Simulation summary

We ran DFT (PBEsol) on Nb2CN [Fd-3m] and found that its DOS within ~0.4 eV of EF is 0.359 states/eV per atom and its energy relative to the P4/mmm ordering is -23.16 meV per atom.
We ran DFT (PBEsol) on Fe2Pt3PdNi2 [Pmm2] (-2.4% uniaxial strain along [001], other dimensions held) and found that its total magnetic moment per atom is 1.12 μB/atom.
When jadeite (NaAlSi2O6) is calculated with HSEsol, the computed electronic band gap is 7.11 eV.
We ran SevenNet-l3i5 (machine-learned potential) on Sc6GaN7 [Immm] (remark: without LO-TO splitting) and found that its highest-frequency Γ mode without LO–TO splitting is 632 cm⁻¹.
We ran DFT (PBE) on Rh2O3 [R-3c] (+3% biaxial strain in the (0001) plane) and found that its strain along the (0001) plane normal is -3.552 %.
We ran SevenNet-0 (machine-learned potential) on InGaAlAs3 [P3m1] and found that its B0 is 53 GPa.
When CsAgF3 perovskite [I4/mcm] (uniaxially strained by +2.25% along [110]) is calculated with PET-MAD-S 1.6 (machine-learned potential), the elastic strain energy is 0.655 meV per atom and the uniaxial stress (tension positive) is 0.522 GPa.
We ran r2SCAN meta-GGA on MgZnO2 [R3m] (under biaxial strain of -2.25% in the (10-10) plane) and found that its computed electronic band gap is 2.18 eV. When Mg0.5Zn0.5O (alloy) is measured, the band gap is 4.5 eV (film).
We ran HSE06@PBE on hawleyite (cadmium monosulfide) (under 2 GPa pressure) and found that its computed lowest direct bandgap is 2.102 eV. In the lab, CdS (sphalerite, F-43m) at ambient pressure shows a band gap of 2.42 eV (298 K).
When Li9P2N [R-3m] (under biaxial strain of -1.5% in the (10-10) plane) is calculated with GLLB-SC, the computed electronic band gap is 2.55 eV.
We ran HSE06@PBE on PbHfO3 [Amm2] and found that its computed electronic band gap is 3.66 eV. When PbHfO3 (perovskite, Pbam) is measured, the band gap is 3.4 eV (optical measurement).
We ran DFT (PBE) on a nanosheet of Sc2SeTe2 and found that its lowest optical phonon frequency at Γ (imaginary shown as negative) is 46.47 cm⁻¹.